compound	space group	system	functional	remark	result	lab value
ScInN2	R-3m	neutral Sc vacancy, 28-atom cell	DFT (PBEsol)	doubtful	net magnetic moment of the simulation cell (spin only) 0.299 μB; largest on-site spin moment 0.021 μB	-
A15 triniobium aluminide	-	Zr_Nb center, dopant: Zr, 4.17%	DFT (PBEsol)	doubtful: the average over energy may be far from the value at the Fermi level itself, and can even change the other way	density of states within about 0.4 eV of the Fermi energy 1.251 states/eV per atom	-
Ge2Si2N4SO	Cm, #8	-	MACE-MPA-0 (machine-learned potential)	-	modulus of rigidity (Hill average) 75.21 GPa; aggregate Young's modulus Y (VRH) 187.0 GPa; highest zone-center phonon frequency of the computed cell 927.5 cm^-1; GeSiN2O–GeSiN2S mixing energy (Cm endmembers as reference) -39.40 meV per atom; Poisson's ratio from the Hill-averaged bulk and shear moduli 0.243; vL (polycrystal) 7.703 km/s	-
ScAlO3 perovskite	Pnma	Hf substituting for Sc, 25% Hf	mBJ	-	calculated widest band gap in the vicinity of the Fermi level 5.458 eV; calculated highest occupied to lowest unoccupied eigenvalue gap 0.000 eV	-
ScAl5N6	C2/m	-	DFT (PBEsol)	-	enthalpy of formation -1.45 eV per atom	-
NiCuAl2	P4/mmm	(110) surface, 6.1 Å film	PET-OMat-S (machine-learned potential)	-	surface energy 1.26 J/m2	-
orthorhombic germanium(II) sulfide	-	nanosheet, 2L	rev-vdW-DF2	-	EA 3.68 eV	GeS (Pnma): electron affinity = 4.11 eV (photoemission ionisation energy minus band gap)
tarbuttite (HZn2PO5)	-	Al_Zn center (site 1 of 2), 1-in-8 replacement	DFT (PBEsol)	-	a-axis lattice constant 5.480 Å; cell length b 5.686 Å; c-axis length 6.630 Å; mean dopant-site bond length (CN = 5) 1.881 Å; change in average atomic volume 1.423 %	-
AuCuSn2	P3m1, #156	Ag_Cu center (site 3 of 3), 1-in-9 replacement	MACE-MPA-0 (machine-learned potential)	-	substitution energy E_sub 0.20 eV	-
HfSiC2	R3m	(11-20) surface, 5.0 Å film	DFT (PBE)	-	surface energy 1.71 J/m2	-
(010)-oriented PtZnGa2Al2 surface	R3m, #160	4.2 Å thick	DFT (PBEsol)	-	mean nearest-neighbour distance 2.507 Å; film thickness (nucleus to nucleus) 2.514 Å; minimum interatomic distance 2.429 Å	-
Na2K2HCl3	I4/mmm, #139	-	DFT (PBE)	doubtful: it includes the strain energy of another functional's geometry	NaKCl2–NaKH2 mixing energy (P4/mmm endmembers as reference) 20.74 meV per atom	-